Computed values

Q: What does CHGNet 0.3.0 (machine-learned potential) give for Sn₂Cu₅S₇ [C2, monoclinic] (-1.2% equibiaxial strain in (100))?
A: The average volume per atom is 19.8 A^3/atom.
In the lab, unstrained Sn2Cu5S7 (C2) shows a volume of 19.59 Å³/atom (293 K, diffraction).